Computed values

At the r2SCAN+rVV10 level, C9H5N3S (P-1) shows an atomic volume of 11 Å³/atom. Measurements on it find a volume of 11.41 Å³/atom (293 K, diffraction). According to r2SCAN+rVV10, C4H10Cl2FeN2 (C2/c, No. 15) has an average volume of nitrogen atoms by Bader partitioning of 10.2 Å3, an average volume of hydrogen atoms by Bader partitioning of 5.7 Å3, an average volume of iron atoms by Bader partitioning of 10.9 Å3, an average volume of carbon atoms by Bader partitioning of 7.6 Å3 and an average volume of chlorine atoms by Bader partitioning of 28.9 Å3.